Formula, Case, Theory, Bulk modulus K [GPa], experiment
rock-salt ScSb, -, DFT (PBEsol), 72, "bulk modulus 58 GPa (powder, synchrotron X-ray diffraction under pressure)"
zinc-blende BAs, P = 8 GPa, DFT (PBEsol), 172, "BAs (cubic, F-43m) at ambient pressure: bulk modulus 148 GPa"